Calculated properties

Experiment gives Sb (R-3m) a highest zone-centre phonon of 150 cm⁻¹ (at room temperature, by Raman spectroscopy, on crystalline antimony of 99.999% purity).
Task: estimate the DFT (PBE) result for rhombohedral elemental antimony (+1% biaxial strain parallel to (0001)) (remark: without LO-TO splitting).
Answer: maximum zone-center phonon frequency (no LO-TO splitting) 142 cm^-1

Q: What does DFT (PBEsol) give for ordered Hf0.5Zr0.5O2 [#115] (under uniaxial strain of +1% in the [110] direction) (remark: without LO-TO splitting)?
A: The maximum zone-center phonon frequency (no LO-TO splitting) is 650 cm^-1.

Task: estimate the DFT (PBEsol) result for In4ScAlN6 [#156] (at a pressure of 5 GPa) (remark: without LO-TO splitting).
Answer: maximum zone-center phonon frequency (no LO-TO splitting) 766 cm^-1

Q: What does DFT (PBE) give for LiBeAs [#129] (biaxially strained by +2.25% in the (110) plane, cell otherwise fixed) (remark: without LO-TO splitting)?
A: The maximum zone-center phonon frequency (no LO-TO splitting) is 538 cm^-1.

Task: estimate the GFN1-xTB (tight binding) result for Ge2Si [#164] (remark: without LO-TO splitting).
Answer: maximum zone-center phonon frequency (no LO-TO splitting) 328 cm^-1

Q: What does PET-OMat-S (machine-learned potential) give for GaGeN2 [P63/mmc] (remark: without LO-TO splitting)?
A: The maximum zone-center phonon frequency (no LO-TO splitting) is 795 cm^-1.

Task: estimate the EAM (force field) result for Ni3Cu5 [#10] (remark: without LO-TO splitting).
Answer: maximum zone-center phonon frequency (no LO-TO splitting) 275 cm^-1

Q: What does DFT (PBEsol) give for PbSiS4 [#82] (remark: without LO-TO splitting)?
A: The maximum zone-center phonon frequency (no LO-TO splitting) is 527 cm^-1.